In experiments on LaMg2Ni (Cmcm), the volume is 22.75 Å³/atom (diffraction).
Task: estimate the r²SCAN result for LaMg₂Ni in Cmcm.
Answer: cell volume per atom 22.3 Å^3/atom